DFT results

Formula & Symmetry & System & observed & Functional & Remark & Result \\
\hline
Ba2MgF6 & #139 & - & - & r2SCAN & - & cell volume per atom 14.8 Å^3/atom \\
Mg7CdO8 & #65 & - & - & HSE06+BSE & - & BSE refractive index at 589 nm 1.882 \\
Ir2Ni & #164 & - & - & rMS-RPBEl & - & average DOS within approximately ±0.2 eV of the Fermi level 1.095 states/eV per atom; Fermi-surface average of vF 4.386 10⁵ m/s; near-EF spin polarization -13.43 %; maximum local spin moment 0.373 Bohr magnetons \\
CdTiTeO6 & P312 & - & - & SevenNet-0 (machine-learned potential) & without LO-TO splitting & highest phonon wavenumber at q = 0 (without LO–TO splitting) 623 cm-1 \\
CaCuTeF & #129 & - & - & LAK & - & cell volume per atom 19.5 Å^3/atom \\
AcF2I & P-3m1 & -2.4% uniaxial strain along [1-100], other dimensions held & - & TM & - & calculated minimum direct band gap 4.351 eV \\
MgCu2SiSe3Te & Cm & - & - & SevenNet-l3i5 (machine-learned potential) & - & min. optical phonon freq. at Γ (imag. as negative) 50.64 cm-1 \\
CsLiMgS2 & #12 & - & - & HISS & - & calculated minimum direct band gap 4.777 eV \\
Mo2Ru3Ni & #156 & shear strain of +2.25% between the [11-20] and [1-100] directions & - & PBEsol & without LO-TO splitting & highest phonon wavenumber at q = 0 (without LO–TO splitting) 257 cm-1 \\
VWGe & #189 & - & - & r2SCAN & - & mass density 11.56 g/cc; average nearest-neighbor distance 2.549 Å; lattice parameter a 6.957 Å; c 3.160 Å; avg. NN distance at the V site (13 neighbors) 2.841 Å \\
cubic gallium mononitride & - & +1.5% [111] uniaxial strain & GaN (P63mc): thermal conductivity = 2 W/(cm K) (single crystal, 1e+18 carriers per cm³, in the basal plane, 298 K, n-type, laser flash); unstrained GaN (P63mc): thermal conductivity = 230 W/(m K) (295 K); unstrained GaN (wurtzite, P63mc): thermal conductivity = 225 W/(m K) (along c, low defect density, natural isotopes) & r2SCAN & - & min. optical phonon freq. at Γ (imag. as negative) 530.4 cm-1; average κL at 300 K 205.7 W/mK; in-plane (⊥ c) lattice thermal conductivity at 300 K 208.3 W/mK; c-axis phonon thermal conductivity κph at T = 300 K 200.3 W/mK; average κL at 300 K (isotopically pure) 291.9 W/mK \\
LaGeNO2 & #74 & - & - & PBEsol & - & calculated minimum direct band gap 1.222 eV \\
In2C3N6 & #12 & -1.5% [100] uniaxial strain & - & GW (G0W0@r²SCAN) & - & calculated E_gap 3.02 eV \\
YNi2Cu4 & #139 & - & - & r2SCAN & - & calculated E_gap 0.00 eV \\
InB4N5 & #119 & - & - & r2SCAN & - & mass density 5.139 g/cc; average nearest-neighbor distance 1.644 Å; lattice parameter a 2.690 Å; c 20.37 Å; avg. NN distance at the In site (4 neighbors) 2.095 Å \\
barium aluminum oxide (BaAl2O4) & #5 & - & - & PBEsol & - & total (electronic + ionic) dielectric constant 16.4 \\